trigonal MgZn<sub>3</sub>S<sub>2</sub>Se<sub>2</sub> (P3m1, #156), neutral vacant S site (site 2 of 4), 64-atom simulation cell; DFT (PBEsol); calculated widest gap near the Fermi level 1.252 eV; calculated gap between filled and empty levels 1.252 eV
tetragonal CuZrP<sub>2</sub> (P4/nmm, #129); DFT (PBEsol); formation energy -0.87 eV/atom
rhombohedral Ba<sub>3</sub>Y<sub>4</sub>O<sub>9</sub> (R3, #146), Au substituting for Y (site 4 of 4), dopant: Au, 6.25%; HSE06 hybrid DFT (remark: doubtful); calculated widest gap near the Fermi level 2.323 eV; vs experimental value: undoped Ba3Y4O9 (R3): band gap 5.59 eV (powder, diffuse reflectance)
ScInZnSe3 (P21/m), (010) surface, 3.9 Å film; HSEsol; ionization energy 6.17 eV
monoclinic Hf<sub>5</sub>CrN<sub>6</sub> (P2/m, #10), neutral interstitial N, 24-atom simulation cell; r2SCAN meta-GGA; density of states within about 0.4 eV of the Fermi level 0.259 states/eV per atom; spin polarisation near the Fermi level -10.91 %; net spin moment of the cell 4.577 μB
rhombohedral RhPt<sub>3</sub>Al<sub>4</sub> (R3, #146), neutral vacant Al site (next to 6 Al, 6 Pt and 1 Rh), pure-element reservoirs, 32-atom supercell; r2SCAN meta-GGA; formation energy 2.98 eV
orthorhombic MgScTiS<sub>4</sub> (Imma, #74), neutral Sc antisite on the Mg site, pure-element reservoirs, 28-atom supercell; DFT (PBEsol); formation energy -0.57 eV
orthorhombic Zr<sub>2</sub>Al<sub>3</sub> (Fdd2, #43), (1 0 0) facet, slab thickness = 11.9 Å; WC (remark: doubtful: it includes the strain energy of another functional's geometry); surface energy 1.90 J/m2